AgRu₂Ta (Fm3̄m, cubic), under 15 GPa / GGA-PBEsol / theoretical Eg 0.00 eV
CdI2-type platinum(IV) selenide, +2% [0001] uniaxial strain, lateral dimensions fixed / PBE+D3(BJ) (remark: without LO-TO splitting) / maximum zone-center phonon frequency (no LO-TO splitting) 216 cm-1
beta-indium(II) selenide / PBEsol+D3(BJ) / G_Hill 17.66 GPa / E_VRH 45.23 GPa / elastic stiffness c11 69.48 GPa / elastic stiffness c12 24.85 GPa / elastic stiffness c13 17.17 GPa
Zn2ScAl3O8 (R-3m), -0.8% biaxial strain in the (0001) plane / CHGNet 0.3.0 (machine-learned potential) / strain-induced change in total energy 1.127 meV per atom / average in-plane stress (tensile positive) -2.246 GPa
IrMn₂Pd (P4/mmm, tetragonal) / LDA (VWN) / maximum site-projected spin moment 3.081 Bohr magnetons
magnesium silicon nitride (P3m1, trigonal), under 12 GPa / GGA-PBEsol (remark: without LO-TO splitting) / maximum zone-center phonon frequency (no LO-TO splitting) 1087 cm-1; vs measured: MgSiN2 (wurtzite-derived orthorhombic, Pna21) at ambient pressure: highest zone-centre phonon = 1026 cm⁻¹ (powder, Raman)
Pb2FeBiO6 (P4/mmm) / GGA-PBE / E_form -0.99 eV/atom
BST 50/50 (P4mm, tetragonal), +2.4% strain applied along the [100] axis / rigid-ion Morse (force field) (remark: without LO-TO splitting) / maximum zone-center phonon frequency (no LO-TO splitting) 694 cm-1
S₆Ti₂Zr (P3̄m1, trigonal) / PBE+D3(BJ) / lowest zone-center optical phonon frequency (negative if imaginary) 34.77 cm-1
NbO₈TiV₂ (Pm, monoclinic) / PET-OMat-S (machine-learned potential) (remark: without LO-TO splitting) / maximum zone-center phonon frequency (no LO-TO splitting) 898 cm-1
GeSi3 (P3m1), +1% biaxial strain in the (10-10) plane / DFT-LDA / c 6.413 Å / density 3.161 g cm⁻³ / mean distance to the closest neighbouring atom 2.362 Å / minimum first-shell coordination distance d_min of Ge 2.371 Å / first-shell Ge bond distance (max.) 2.414 Å / strain along the (101̄0) plane normal -0.443 %
SiO2 (I41/amd), -0.8% uniaxial strain along [100] / GGA-PBEsol / strain-induced change in total energy 0.784 meV per atom / uniaxial stress (tension positive) -3.552 GPa